CuAl3 [C2/m] / EAM (force field) / bulk elastic modulus 100 GPa
Zn2GeSiN4 [Pc, no. 7], under biaxial strain of +3% in the (010) plane, other dimensions fixed / DFT (PBEsol) / mean nearest-neighbour distance 1.864 angstrom / minimum first-shell distance around Zn 2.069 angstrom / longest Zn–neighbour distance in the first coordination sphere 2.112 angstrom
LiHS [Pmc2_1, no. 26], [010] axis strained uniaxially by -2% / DFT (PBEsol) / cell length a 6.156 angstrom / lattice constant b 3.786 angstrom / cell length c 7.716 angstrom / mass density 1.478 g cm⁻³ / mean nearest-neighbour distance 1.721 angstrom / minimum first-shell distance around H 1.359 angstrom; vs experimental value: LiHS (Pmc21): a = 6.149, b = 3.938, c = 7.834 Å (diffraction, on the paper's own axes); unstrained LiHS (P42/mmc): density = 1.38 g/cm³
RhCuAl2 intermetallic [P4/mmm, no. 123] / DFT (PBE) / bulk elastic modulus 149 GPa
WNi [P4/mmm], +1.6% biaxial strain in the (001) plane, other dimensions held / LDA+SOC / density of states N(E) averaged over approximately EF ± 0.2 eV 0.921 states/eV per atom / average vF 3.893 10⁵ m/s
strontium titanium hafnium oxide (Sr2TiHfO6) [Amm2, no. 38] / MACE-MPA-0 (machine-learned potential) / bulk elastic modulus 134 GPa
MoWS2Te2 [P-6m2, no. 187] / optB88-vdW / frequency of the lowest Γ-point optical mode (negative values denote imaginary frequencies) 24.16 1/cm
altaite (PbTe) / DFT (PBEsol) / volume 33.3 A^3/atom; vs experimental value: volume = 33.36 Å³/atom (120 K, diffraction)
SnSeTe [P3m1, no. 156], [1-100] axis strained uniaxially by -1.5% / DFT-LDA / computed bandgap energy 0.00 eV
Pb6CdZnSe8 [P2/m] / GFN1-xTB (tight binding) / volume 25.4 A^3/atom
α-cristobalite SiO2 [P41212], -0.75% biaxial strain in the (001) plane / DFT (PBEsol) / cell length a 5.008 angstrom / cell length c 7.017 angstrom / mass density 2.267 g cm⁻³ / mean nearest-neighbour distance 1.620 angstrom / minimum first-shell distance around Si 1.620 angstrom / longest Si–neighbour distance in the first coordination sphere 1.621 angstrom; vs experimental value: unstrained SiO2 (low cristobalite, P41212): density = 2.3 g/cm³ (296 K); unstrained SiO2 (low-cristobalite, P41212): a = 4.97, c = 6.94 Å
MgZn4O5 [Cm], +0.5% biaxial strain in the (100) plane / PET-OMAD-S (machine-learned potential) / energy difference ΔE with respect to the unstrained lattice 0.373 meV atom⁻¹ / avg. in-plane stress (+ = tension) 0.966 GPa
AgBSi [P6_3/mmc, no. 194] / DFT-LDA / volume 13.5 A^3/atom
alpha-AlF3 [R-3c] / rSCAN / effective mass of electrons 0.55 m₀
hafnium zirconium oxide (HfZr4O10) [R-3m, no. 166], at p = 3 GPa / SevenNet-l3i5 (machine-learned potential) / volume 11.1 A^3/atom
AuCu2 [P-3m1], -3% uniaxial strain along [0001] / MS2 (remark: doubtful) / energy difference ΔE with respect to the unstrained lattice 7.329 meV atom⁻¹